DFT results

crystal; symmetry; system; theory; remark; result; experiment
MgBe2P2; P-3m1; -2.4% uniaxial strain along [11-20], other dimensions held; LDA; -; "nearest-neighbor distance averaged over all atoms 2.246 Å; shortest center-to-vertex distance in the Be coordination polyhedron 2.154 Å; longest center-to-vertex distance in the Be coordination polyhedron 2.199 Å"; -
monoclinic Cu4 Ga1 In3 O8; C2/m; -; PBEsol; -; E_f -1.2 eV atom⁻¹; -
cubic perovskite KMgF3; Pm-3m; -; RPBE; -; calculated smallest direct gap 7.110 eV; -
HgCd3S2Se2; P3m1; +2% biaxial strain in the (0001) plane; PBEsol; -; wavenumber of the lowest-lying optical phonon at the Brillouin zone centre (negative if imaginary) 22.71 cm-1; -
Co5PdNi; Cm; -; EAM (force field); -; V/N 12 Å³ per atom; -
cubic Cs1 Hf1 I6 Rb1; F-43m; -; PBEsol; doubtful; directionally averaged hole effective mass (harmonic mean) 0.786 mₑ; -
orthorhombic Ba1 O6 Sn1 Zr2; Pmm2; -; PBE; -; "lattice parameter along the a axis 4.199 Å; b 8.401 Å; c-axis lattice parameter 4.278 Å; calculated density 5.882 g/cm3; nearest-neighbor distance averaged over all atoms 2.169 Å; shortest center-to-vertex distance in the Sn coordination polyhedron 2.377 Å"; -
monoclinic Cd6 S3 Se2 Te1; Cm; uniaxially strained by -0.5% along [001]; PBEsol; -; calculated smallest direct gap 0.444 eV; -
orthorhombic Nb1 Si4 Ta3; Pmmm; -; PBEsol; -; V/N 15 Å³ per atom; -
Mg3CdZn4O8; Pm; -; MACE-MPA-0+D3(BJ) (machine-learned potential); -; compression modulus 124 GPa; -
monoclinic N2 Ti1 Zr1; C2/m; uniaxially strained by -4.5% along [001]; MS2; -; density of states N(E) averaged over approximately EF ± 0.4 eV 0.372 states/eV per atom; -
orthorhombic O2 Si1; Cmcm; +1% biaxial strain parallel to (100); HSE06@PBE; -; calculated smallest direct gap 7.234 eV; unstrained O2 Si1 (P42/mnm): optical gap 8.75 eV (single crystal, 290 K, optical absorption threshold)
SnAsSe3; -; sheet; LDA; -; ionization potential 5.3 eV; -
Ba2ZnSeO6; Fm-3m; -; HSE06; -; calculated smallest direct gap 0.773 eV; -
monoclinic Cd4 Cu1 Ga1 O6; P2/m; -; PBEsol; -; "calculated density 7.765 g/cm3; nearest-neighbor distance averaged over all atoms 2.119 Å; lattice parameter along the a axis 5.553 Å; b 3.285 Å; c-axis lattice parameter 7.979 Å; β (conventional cell) 94.12 degrees"; -
trigonal Cd1 Hg1 S1 Te1; P3m1; -1% biaxial strain parallel to (0001); PBEsol; without LO-TO splitting; highest-frequency Γ mode without LO–TO splitting 259 cm-1; -
orthorhombic C1 Ca1 O3; Ama2; -; PBE; -; longest center-to-vertex distance in the Ca coordination polyhedron 2.443 Å; -
trigonal Hf2 N6 Nb3 Zr1; P3m1; -; MACE-MPA-0 (machine-learned potential); -; compression modulus 284 GPa; -
orthorhombic Cd1 Hg1 S2; Pmm2; -1% biaxial strain parallel to (100); PBE; -; "lattice parameter along the a axis 4.265 Å; b 4.182 Å; c-axis lattice parameter 17.68 Å; calculated density 5.958 g/cm3; nearest-neighbor distance averaged over all atoms 2.570 Å; shortest center-to-vertex distance in the Cd coordination polyhedron 2.560 Å"; -
orthorhombic O4 Si1 Zr1; Cmmm; -; PBE0; -; calculated VBM–CBM gap 3.8 eV; O4 Si1 Zr1 (amorphous): band gap 6.0 eV
monoclinic Ga3 In1 O6; Pc; -; PBEsol; -; E_f -1.8 eV atom⁻¹; -
S1 Se5 Sn3; -; isolated sheet; PBE; doubtful; ionization potential 6.2 eV; -
SnSi4C2Ge3; Cm; -2% uniaxial strain along [001]; GFN1-xTB (tight binding); -; V/N 18 Å³ per atom; -
tetragonal Ge4 S1 Se3; P4/mmm; -; LDA; -; V/N 20 Å³ per atom; -